We ran evGW0@PBEsol on orthorhombic BaMg2S3 (#71) and found that its computed minimum vertical band gap is 3.899 eV.
When tetragonal Ca2SSe (#123) (on the lattice of Sr2SSe) is calculated with B3PW91, the computed minimum vertical band gap is 3.907 eV.
When rhombohedral ScInSb2S6 (#160) (-1.5% biaxial strain in the (0001) plane) is calculated with PBE0, the computed minimum vertical band gap is 1.836 eV.
When tetragonal BeAu2SiTe4 (#82) (on the lattice of BeAg2SiTe4) is calculated with revPBE0, the computed minimum vertical band gap is 1.500 eV.
We ran HSE06 on tetragonal CaSnTe2 (#123) and found that its computed minimum vertical band gap is 0.655 eV.
We ran r²SCAN on BCT-zinc oxide (+2.4% uniaxial strain along [001]) and found that its computed minimum vertical band gap is 1.266 eV. In experiments on unstrained ZnO (P63mc), the band gap is 3.4 eV (298 K).
When tetragonal MgAg2TiSe4 (#82) is calculated with PBEsol, the computed minimum vertical band gap is 1.390 eV.
When monoclinic Ca2InSbO6 (#12) is calculated with LDA, the computed minimum vertical band gap is 2.418 eV. In the lab, Ca2InSbO6 (P21/c) shows a band gap of 4.5 eV (powder, diffuse reflectance).
When rhombohedral CuGaGe2O6 (#146) is calculated with HSE06 (remark: doubtful), the computed minimum vertical band gap is 1.314 eV.
We ran HSE06 on tetragonal Ca5Se4Te (#87) (-1% biaxial strain in the (001) plane) and found that its computed minimum vertical band gap is 3.320 eV.
We ran GW (G0W0 from r2SCAN) on monoclinic K3GeSe3 (#12) (-3.6% biaxial strain in the (010) plane, other dimensions held) and found that its computed minimum vertical band gap is 3.878 eV.
When Sc3InN4 (C2/m) is calculated with HSE06, the computed minimum vertical band gap is 2.429 eV.
When trigonal SrBi2S6 (#162) is calculated with HSE06, the computed minimum vertical band gap is 0.892 eV.
We ran HSE06 on trigonal Zn2Cd4SeTe5 (#156) (-1.5% biaxial strain in the (0001) plane) and found that its computed minimum vertical band gap is 1.358 eV, its ΔE vs. the undeformed cell is 3.704 meV/atom and its half-trace of the in-plane stress tensor (compression negative) is -1.252 GPa.
We ran B1WC on rhombohedral Mg2Pb5Se2Te5 (#160) and found that its computed minimum vertical band gap is 1.197 eV.
We ran r2SCAN+SOC on tetragonal Ag2HgSnS4 (#121) and found that its computed minimum vertical band gap is 0.269 eV. Experiment gives Ag2HgSnS4 (wurtzite-stannite, Pmn21) a band gap of 1.32 eV.
When hexagonal BaAgP (#187) (-1.5% uniaxial strain along [0001]) is calculated with r²SCAN, the computed minimum vertical band gap is 0.988 eV.
When tetragonal ZrTi2GeO8 (#82) (on the lattice of Hf2ZrGeO8) is calculated with PBEsol0, the computed minimum vertical band gap is 4.618 eV.
When tetragonal NaGaSe2 (#122) is calculated with HSE06, the computed minimum vertical band gap is 2.849 eV and the directional harmonic mean hole mass ⟨1/mh*⟩⁻¹ is 0.530 m_e.
When orthorhombic CdZnTe2 (#26) (+3% shear strain between [100] and [001]) is calculated with mBJ, the computed minimum vertical band gap is 1.970 eV.
We ran HSE06 on orthorhombic silica (SiO2) (#20) and found that its computed minimum vertical band gap is 7.517 eV. When SiO2 (P42/mnm) is measured, the optical gap is 8.75 eV (single crystal, 290 K, optical absorption threshold).
We ran r2SCAN+rVV10 on monoclinic Sn3Ge3Se2Te4 (#8) (at 3 GPa) and found that its computed minimum vertical band gap is 0.297 eV.
We ran rVV10 on HP1-silicon disulfide (+2.4% uniaxial strain along [010]) and found that its computed minimum vertical band gap is 3.126 eV.
We ran HISS on rhombohedral Al7P3Bi2Sb2 (#160) and found that its computed minimum vertical band gap is 0.700 eV.